First-principles data

indium nitride | optB86b-vdW | B_0 129 GPa; vs measured: bulk modulus = 125 GPa (wurtzite, X-ray diffraction)
samarium phosphate in P21/c | HSE06 | high-frequency dielectric constant ε_∞ 3.17
CdGdCsSe3 in Cmcm | PBE (remark: in its own antiferromagnetic order) | magnetic moment per atom 0.00 μ_B/atom
beryllium aluminate in Pnma | HSE06+D3 | length of lattice vector a 9.319 Å | b lattice parameter 5.427 Å | lattice constant c 4.389 Å; vs measured: a = 9.402, b = 5.475, c = 4.426 Å (diffraction, on the paper's own axes)
γ-copper(I) bromide in F-43m | r²SCAN+rVV10 | static ε_r 7.0; vs measured: static permittivity = 7.9 (300 K)
A15 IrCr3 | r²SCAN+D3 (remark: in its own antiferromagnetic order) | magnetic moment per atom 0.00 μ_B/atom
HgSb4S8 in C2/c | LDA | average volume per atom 22.3 Å³ per atom; vs measured: volume = 24.23 Å³/atom (diffraction)
LiBa4Ga5Se12 in P-421c | MS2 | formation energy per atom -1.31 eV per atom
Ba4Ru3O10 in Cmce | MS2 | elastic stiffness constant C33 160 GPa | elastic stiffness constant C44 50.4 GPa | elastic stiffness constant C66 42.7 GPa
Ag2PdO2 in Immm | PBE0 | length of lattice vector a 3.022 Å | b lattice parameter 4.507 Å | lattice constant c 10.243 Å; vs measured: a = 3.008, b = 4.555, c = 9.898 Å (diffraction, on the paper's own axes)
HfRh in Pm-3m | RPBE | magnetic moment per atom 0.00 μ_B/atom
B1 lanthanum phosphide | vdW-DF3-opt2 | formation energy per atom -1.61 eV per atom; vs measured: formation enthalpy = -72.2 kcal/mol (NaCl type)
Ag2NbS8P2 in Pnma | r2SCAN | length of lattice vector a 12.395 Å | b lattice parameter 26.633 Å | lattice constant c 6.813 Å; vs measured: a = 12.219, b = 26.372, c = 6.752 Å (diffraction, on the paper's own axes)
Pb2Nb2O15Se4 in C2/c | PBE | average volume per atom 16.6 Å³ per atom; vs measured: volume = 15.45 Å³/atom (293 K, diffraction)
Er-211 (Er211) | revPBE+D3 | formation energy per atom -2.72 eV per atom
Cs2CdGe3Se8 in P212121, on the r2SCAN+rVV10 structure | r²SCAN0 | calculated electronic band gap 3.26 eV; vs measured: band gap = 2.49 eV (orthorhombic)
Bi2SrO6 in P-31m | BLYP | calculated electronic band gap 0.93 eV; vs measured: optical gap = 2.0 eV (diffuse reflectance)
FeV2O4 in Fd-3m | vdW-DF2 | length of lattice vector a 8.573 Å; vs measured: a = 8.49 Å (H1_1 (spinel type), diffraction)
Sn3Ce in Pm-3m | PBE0 | magnetic moment per atom 0.01 μ_B/atom
PtCe in Cmcm | SCAN | length of lattice vector a 3.838 Å | b lattice parameter 11.133 Å | lattice constant c 4.334 Å; vs measured: a = 3.884, b = 10.845, c = 4.516 Å (diffraction, on the paper's own axes)
hcp Tc in P63/mmc | AM05 | elastic stiffness constant C33 600 GPa | elastic stiffness constant C44 140 GPa | elastic stiffness constant C66 142 GPa
cubic SrTiO3 in Pm-3m | optB88-vdW | length of lattice vector a 3.922 Å; vs measured: a = 3.905 Å (perovskite, 298 K)
sodium metaborate in R-3c | B3LYP | average volume per atom 11.2 Å³ per atom; vs measured: volume = 11.08 Å³/atom (diffraction)
spinel zinc manganite | r²SCAN+D3 | calculated electronic band gap 1.22 eV; vs measured: band gap = 1.7 eV (spinel, p-type)